Formula & Symmetry & System & experimental value & Functional & Remark & Mean atomic volume [Å³ per atom] \\
\hline
ruthenium silicide (Ru3Si) & Fm-3m & - & - & LDA & - & 13.0 \\
chromium telluride (Cr7Te8) & C2/m & - & - & GGA-PBEsol & - & 22.0 \\
In4SnSb2Se & I-42m & - & - & GGA-PBEsol & - & 33.6 \\
Ag6HgGa & P4/mmm & - & - & HISS & - & 17.9 \\
GaAl6NAs6 & Cm & uniaxially strained by -1.2% along [100] & - & GGA-PBEsol & - & 20.4 \\
C16H14IN3S2 & P1 & under 4.5 GPa pressure & - & r2SCAN+D3(BJ) & - & 9.2 \\
C5H4N2Se2 & P21/m & under 1 GPa pressure & - & r2SCAN+D3(BJ) & - & 11.2 \\
Y3PdNiCuSi3 & P-6 & - & - & r²SCAN & - & 17.7 \\
Ca3NiMnO6 & R-3c & -1.2% biaxial strain in the (11-20) plane & - & GGA-PBEsol & not the ground state & 11.1 \\
Mn2CoPt2Ni3 intermetallic & Amm2 & - & - & GGA-PBEsol & - & 12.0 \\
PbMn2STe2 & Imm2 & - & - & r²SCAN & not the ground state & 32.7 \\
ordered In0.5Ga0.5As0.5Sb0.5 & P4/mmm & - & - & HSE & - & 23.5 \\
Mn2FeCo & Amm2 & -0.5% biaxial strain in the (001) plane & - & MEAM (force field) & - & 11.8 \\
TiCoPtAl intermetallic & P4222 & - & - & EAM (force field) & - & 14.9 \\
osmium tetraoxide (OsO4) & I-42m & - & OsO4 (C2): volume 16.43 Å³/atom (diffraction) & rev-vdW-DF2 & - & 16.1 \\
NaAg2AlBr6 & Fm-3m & - & - & GGA-PBEsol & - & 27.5 \\
trititanium aluminide (Ti3Al) & P63/mmc & - & volume 16.72 Å³/atom (300 K, diffraction) & EAM (force field) & - & 17.8 \\
ordered Ba0.5Ca0.5Pb2 & Pnma & +3% isotropic strain within the (010) plane & - & r²SCAN & - & 35.2 \\
In5AlNAs5 & Cm & - & - & PET-OMat-S (machine-learned potential) & - & 25.8 \\
NiRh2Cu5 intermetallic & Pmmm & - & - & GGA-PBEsol & - & 11.9 \\
strontium copper fluoride (Sr2CuF6) & Cmce & - & volume 14.88 Å³/atom (diffraction) & r²SCAN & - & 14.9 \\
yttrium monocarbide (YC) & Cmcm & - & - & optB88-vdW & - & 16.0 \\
CuAlSSe & I212121 & +1% biaxial strain in the (010) plane & - & r²SCAN & - & 20.0 \\
cesium indium arsenide (CsInAs) & C2/m & - & - & GGA-PBEsol & - & 34.7 \\
C23H25NO4 & P-1 & - & volume 9.66 Å³/atom (173 K, diffraction) & PET-MAD-S 1.6+D3(BJ) (machine-learned potential) & - & 9.3 \\
dicesium tin hexaiodide (Cs2SnI6) & Fm-3m & - & volume 43.67 Å³/atom (293 K, diffraction) & r²SCAN & - & 46.1 \\
scandium tin sulfide (Sc6Sn2S) & P-3m1 & - & - & GGA-PBEsol & - & 21.2 \\
sanmartinite (zinc tungsten oxide) & - & uniaxially strained by +2% along [001] & unstrained ZnWO4 (P2/c): volume 11.07 Å³/atom (293 K, diffraction) & GGA-PBEsol & - & 11.0 \\
Y2ScNi9 intermetallic & R-3m & under 3 GPa pressure & - & GGA-PBEsol & - & 13.2 \\
Sc4AsSe3 & Cmmm & uniaxially strained by -1.5% along [010] & - & GGA-PBEsol & - & 19.5 \\
tantalum selenide (Ta5Se4) & I4/m & - & - & GGA-PBEsol & - & 18.1 \\
FeNi4Zn3 intermetallic & P4/mmm & - & - & BEEF-vdW & - & 12.1 \\